Simulation summary

perovskite LaN3W
functional: HSE06 with spin-orbit coupling
HSE06 spin splitting at the conduction band minimum: 253 meV
HSE06 band gap including spin-orbit coupling: 1.85 eV
HSE06 share of the spin texture along one axis near the VBM: 100 %
VBM spin splitting (HSE06): 0.000 meV
HSE06 k-linear spin-splitting coefficient at the VBM: 0.06 eV Å
difference between the minimum direct gap and the fundamental gap (HSE06+SOC): 0.26 eV
lab value: band gap = 1.2 eV (powder)

tetragonal MgMnTe2 (P-4m2)
functional: Boltzmann equation in r²SCAN
remark: without scattering by spins
lattice thermal conductivity anisotropy ratio κ_max/κ_min at room temperature (BTE, r2SCAN): 1.08
minimum over directions of the lattice thermal conductivity κ_l at room temperature from r2SCAN Boltzmann transport: 12.20 W m-1 K-1
κ_l,avg at room temperature (r²SCAN): 12.5 W m-1 K-1

rhombohedral Mn3PdS6 (R-3)
functional: r2SCAN meta-GGA
bulk modulus B_0: 58 GPa

rhombohedral Er2Fe3Ga (R-3m)
functional: r2SCAN meta-GGA
remark: 4f moments left out
max. atomic moment: 2.53 Bohr magnetons
saturation magnetisation μ_0M_s: 0.00 T
modulus of the electron spin polarization P(E_F): 0.00 %
energy by which FM order is favored over the best competing order: -80 meV per magnetic atom

Na2Pt4Sb3 (Cmce), (010) surface
functional: r2SCAN meta-GGA
vacuum work function: 4.08 eV

Zr4WN4 (I4/m)
functional: the Boltzmann equation for a metal (on r²SCAN's electron-phonon coupling, with PBEsol's spin-orbit correction)
electronic mean free path ℓ at room temperature from r²SCAN, with any spin–orbit coupling correction included: 7.8 nm
r2SCAN electron-phonon resistivity at room temperature, SOC-corrected where applicable: 32.85 uOhm cm
r2SCAN resistivity of a square wire of width 8 nm at room temperature, including any spin-orbit correction: 45.8 uOhm cm
Drude relaxation time at room temperature (r2SCAN, with any spin-orbit correction): 10.6 fs
resistivity anisotropy ρ_max/ρ_min: 2.27
minimum eigenvalue of the electron-phonon resistivity tensor ρ_e-ph at room temperature: 26.73 uOhm cm

Sc2MgO (R-3m)
functional: r2SCAN meta-GGA
r2SCAN electron-phonon resistivity at room temperature in the lowest-resistivity direction: 46.08 uOhm cm
resistivity anisotropy ρ_max/ρ_min (r2SCAN): 1.29
phonon-limited resistivity at 77 K from the Ziman formula (r2SCAN): 4.56 uOhm cm
temperature coefficient of resistivity (TCR) due to electron-phonon scattering at room temperature, calculated with r2SCAN: 0.406 % per K
r2SCAN Drude scattering time τ at room temperature: 10.3 fs
plasma energy ħω_p (r2SCAN): 3.09 eV

δ1-LiO4PZn(301) surface
functional: r2SCAN meta-GGA
remark: may be polar
surface energy γ: 0.80 J/m²

monoclinic Al3Sc5(10-1) surface (C2/m)
functional: r2SCAN meta-GGA
surface energy γ: 1.33 J/m²

monoclinic Br3MoO (P21/c)
functional: r²SCAN+U+rVV10 with independent particles and r²SCAN+U+rVV10's gap, at long wavelengths
Δn(ω→0) in the IPA: 0.191
independent-particle refractive index in the long-wavelength limit: 2.53

orthorhombic FeMgO10Ti4 (Amm2)
functional: r²SCAN+U
V/N: 11.5 Å3/atom

orthorhombic In2O5Si (Pnnm)
functional: HSE06 hybrid DFT
V/N: 14.3 Å3/atom

monoclinic LaO4Y (Cm)
functional: derived from AMSET without the carriers' screening of phonons (r²SCAN's bands fitted to HSE06's, with spin-orbit coupling), and from the phonons' Boltzmann equation (r²SCAN)
peak n-type ZT at 900 K with the lattice thermal conductivity scaled from 300 K: 0.101

thortveitite-type In2Ge2O7 (C2/m)
functional: r2SCAN meta-GGA
V/N: 13.0 Å3/atom
lab value: volume = 12.73 Å³/atom (300 K, diffraction)

monoclinic NOTi4(001) surface (P2/m)
functional: r2SCAN meta-GGA
vacuum work function: 4.44 eV

alpha-MnMoO4, gap: own, wavelength: 589, thickness: 100
functional: r²SCAN+U with independent particles and r²SCAN+U's gap, at 589 nm
index of refraction at λ = 589 nm (if hν is below the direct bandgap): 2.29
birefringence at 589 nm (if below the direct band gap): 0.091

tetragonal As2Ca2Mg2O (I4/mmm)
functional: r2SCAN meta-GGA
magnetic moment per atom: 0.00 Bohr magnetons per atom

tetragonal Cu2SnY2 (P4/mbm)
functional: MS2
ρ_calc: 6.75 g/cm3
density of states at the Fermi energy: 0.55 per eV per atom

monoclinic Cd2In5Mg5 (C2/m)
functional: r2SCAN meta-GGA
bulk modulus B_0: 47 GPa

tetragonal CdGeLi2Te4 (I-42m), temperature: 300, mass of: Li, mass: 20.0
functional: Boltzmann equation in the hybrid HSE06, with Li's mass set to 20
wave-like tunneling fraction of κ_L at room temperature from the HSE06 Boltzmann transport equation with one element's atomic mass altered: 1.56 %
Γ_4ph/Γ_total of heat-carrying modes (300 K, BTE, HSE06, modified mass for one element): 21.9 %
median mean free path for heat conduction at room temperature from the phonon Boltzmann equation with HSE06 and a modified mass for one element: 63.4 nm
a-axis lattice thermal conductivity at room temperature (BTE, HSE06, atomic mass of one element modified): 4.23 W m-1 K-1
HSE06 phonon thermal conductivity in the b direction at room temperature from Boltzmann transport theory with one element's mass artificially altered: 4.23 W m-1 K-1
κ_lat,c (300 K, BTE, HSE06, mass substitution on one element): 2.44 W m-1 K-1

cubic BiNSr3 (Pm-3m)
functional: HSE06 hybrid DFT
calculated minimum direct band gap: 0.94 eV
lab value: band gap = 0.89 eV (powder, diffuse reflectance)

orthorhombic Fe6Ga6Ti (Immm)
functional: r2SCAN meta-GGA
magnetic moment per atom: 1.06 Bohr magnetons per atom

tetragonal CuInMg2S4 (I-42m)
functional: at 0 K, r²SCAN
largest component of the clamped Pockels tensor: 1.36 pm/V
maximum clamped n³r/ε (ε along the applied field): 2.25 pm/V
clamped (n³r)_max: 18.0 pm/V

trigonal HfSTe (P3m1)
functional: optB86b-vdW
V/N: 26.0 Å3/atom

monoclinic AlCu2InS2Se2 (C2)
functional: AMSET without the carriers' screening of phonons (r²SCAN's bands fitted to HSE06's, with spin-orbit coupling)
μ_n at 900 K from AMSET: 86 cm² V⁻¹ s⁻¹
maximum n-type power factor at 900 K (AMSET): 7.0 μW/(cm K²)
Seebeck coefficient calculated with AMSET at 900 K and an electron concentration of 10¹⁹ cm⁻³: -233 μV K⁻¹
peak n-type ZT at 900 K with an assumed lattice thermal conductivity: 0.47
AMSET electron mobility along the second-best axis at 900 K: 86 cm² V⁻¹ s⁻¹
intrinsic electron–polar-phonon scattering rate at 900 K: 85.9 per ps

rhombohedral S3SbSc4 (R-3m)
functional: r²SCAN+rVV10
magnetic moment per atom: 0.00 Bohr magnetons per atom

La3FeO6 (Cmc21)
functional: harmonic phonons in HSE06 (as a correction to r²SCAN's, with PBEsol+U's Born charges)
HSE06 rms displacement of O along one axis at 298 K: 0.089 Å
HSE06 oxygen phonon band center: 366 cm⁻¹

orthorhombic BaMnS2 (Pnma)
functional: HSE06 hybrid DFT
calculated E_gap: 2.83 eV

tetragonal HoRu2Si2 (I4/mmm)
functional: isotropic Eliashberg theory in r²SCAN
superconducting transition temperature from isotropic Eliashberg theory: 0.0 K

hexagonal Gd6MnPo2 (P-62m)
functional: r2SCAN meta-GGA
ΔE_f: -0.60 eV/atom

tetragonal Au2CaO4 (I41/a)
functional: r2SCAN meta-GGA
Debye sound velocity: 2.68 km/s
longitudinal sound velocity along the fastest direction: 5.20 km/s
minimum sound velocity over all directions: 1.82 km/s
polycrystalline acoustic impedance: 41.0 MRayl
κ_min (Cahill, 300 K): 0.86 W m-1 K-1

antiperovskite CSc3Sn(110) surface
functional: r2SCAN meta-GGA
surface energy γ: 1.77 J/m²